LiAuF4 (C2/c): calculated and measured properties

Volume: calculated: r2SCAN meta-GGA 12.81 Å³/atom | measured: 12.22 Å³/atom (diffraction)